1. rock-salt magnesium sulfide: r²SCAN+rVV10 mean atomic volume 17.5 Å³/atom; vs observed: volume = 17.61 Å³/atom (diffraction)
2. AlAsO3 in R-3: hybrid DFT (HSE06) mean atomic volume 14.5 Å³/atom
3. Co3Ge in P63/mmc: DFT (r2SCAN) mean atomic volume 11.3 Å³/atom
4. orthorhombic Au3In2Ga in Cmcm: DFT (r2SCAN) mean atomic volume 20.8 Å³/atom
5. perovskite DyVO3: r²SCAN+U mean atomic volume 11.2 Å³/atom
6. orthorhombic SbAsSe3 in Pnma: HSE06+D3 mean atomic volume 24.7 Å³/atom
7. MgZnTeSe in R3m: HSE06+D3 mean atomic volume 26.5 Å³/atom
8. tetragonal Li2SrHfF8 in I-4, spin polarization neglected: r²SCAN+U mean atomic volume 12.1 Å³/atom
9. monoclinic BaGa2As2 in P2/m: DFT (r2SCAN) mean atomic volume 26.0 Å³/atom; vs observed: BaGa2As2 (P21/c): volume = 25.62 Å³/atom (200 K, diffraction)
10. tetragonal Mn2Co4GaGe in P4/mmm: DFT (r2SCAN) mean atomic volume 11.4 Å³/atom
11. rhombohedral Sr2Hf7O16 in R-3: hybrid DFT (HSE06) mean atomic volume 12.5 Å³/atom
12. tetragonal SrCrF4 in I4/mcm: r²SCAN+U mean atomic volume 14.7 Å³/atom; vs observed: volume = 14.64 Å³/atom (diffraction)